DFT results

[OFR2] Ta₂PtSi₂ (#71): average volume per atom = 15.0 Å³ per atom
[PBEsol+D3] ordered Cd₀.₈Zn₀.₂O (#160): average volume per atom = 14.9 Å³ per atom
[r2SCAN+rVV10] Hf₂TiMoN₂ (#38): ΔH_f = -1.20 eV/atom
[PET-OMat-S (machine-learned potential)] ordered CrCu₂Al₂.₅In₁.₅ (#5) (remark: without LO-TO splitting): maximum zone-center phonon frequency (no LO-TO splitting) = 348 cm^-1
[optB86b-vdW] IrAg₇ (#225), under 3 GPa: average DOS within approximately ±0.2 eV of the Fermi level = 0.401 states/eV per atom
[vdW-DF3-opt2] NbNiSi₃ (#65), -1.6% axial strain in the [001] direction: average DOS within approximately ±0.2 eV of the Fermi level = 0.516 states/eV per atom
[MEAM (force field)] CoPt3 (Pm-3m), +1% uniaxial strain along [001]: average volume per atom = 14.4 Å³ per atom; vs experiment: unstrained CoPt3 (Pm-3m): volume = 14.06 Å³/atom (diffraction)
[HSE] CaNaAuGeS4 (C2), -4.5% biaxial strain in the (010) plane, other dimensions held: average nearest-neighbor distance = 2.345 Å, shortest Ca–neighbor distance in the first coordination shell = 2.853 Å, distance from calcium to the furthest atom in its first coordination sphere = 3.583 Å
[r²SCAN] SbN₃ (#146): strong optical absorption onset E_onset at 10 μm⁻¹ = 2.011 eV, optical reflectance for 589 nm light = 39.76 %, index of refraction n for 589 nm light = 4.267, extinction coefficient k at 589 nm = 0.769, index of refraction n for 193 nm light = 1.584, extinction coefficient k at 193 nm = 1.281
[r2SCAN+D3(BJ)] ordered HfTaS₂.₅Se₁.₅ (#156), under 1.5 GPa: (V − V_0)/V_0 = -3.648 %
[HSE06+D3] C₁₀H₄N₂S₂ (#2), +1% biaxial strain parallel to (010), zero out-of-plane strain: average nearest-neighbor distance = 1.235 Å, shortest N–neighbor distance in the first coordination shell = 1.158 Å, distance from nitrogen to the furthest atom in its first coordination sphere = 1.158 Å
[MACE-MPA-0 (machine-learned potential)] TaCo₄Au (#216): ΔH_f = -0.10 eV/atom